| crystal | space group | case | theory | remark | ω_max(Γ) [1/cm] | experiment |
|---|---|---|---|---|---|---|
| Ag2GeS3 | Cc, monoclinic | - | GGA-PBEsol | without LO-TO splitting | 400 | - |
| MgSc2GeO6 | P-3m1, trigonal | biaxially strained by +1.6% in the (0001) plane, cell otherwise fixed | LDA+SOC | doubtful: differences from other cells or methods may come from unequal k-meshes, smearings or other settings; without LO-TO splitting | 768 | - |
| In2Al | C2/m, monoclinic | at the lattice parameters of In2Sn | GGA-PBEsol | without LO-TO splitting | 125 | - |
| LiSb3O4Br2 | Amm2, orthorhombic | - | r2SCAN meta-GGA | without LO-TO splitting | 555 | - |
| BeSe | P42/mnm | - | GGA-PBEsol | without LO-TO splitting | 567 | BeSe (F-43m): highest zone-centre phonon = 501 cm⁻¹ (film, Raman scattering) |
| Ta3Tl | P4/mmm, tetragonal | - | PET-OMAD-S (machine-learned potential) | without LO-TO splitting | 189 | - |
| CsGeSbI6 | P312 | - | r²SCAN+D3(BJ) | without LO-TO splitting | 164 | - |
| Ta3V3N4 | P4mm, tetragonal | - | GGA-PBEsol | without LO-TO splitting | 686 | - |
| RbK3O2 | P-4m2 | - | GGA-PBEsol | without LO-TO splitting | 296 | - |
| KAgSe | P4/nmm, tetragonal | sheared by +5.4% between the [001] and [110] axes | GGA-PBEsol | without LO-TO splitting | 152 | - |
| CaMgAgY | F-43m, cubic | +3.6% uniaxial strain parallel to [110] | optB88-vdW | without LO-TO splitting | 238 | - |
| In3B3As2Sb4 | P3m1, trigonal | - | GGA-PBEsol | without LO-TO splitting | 654 | - |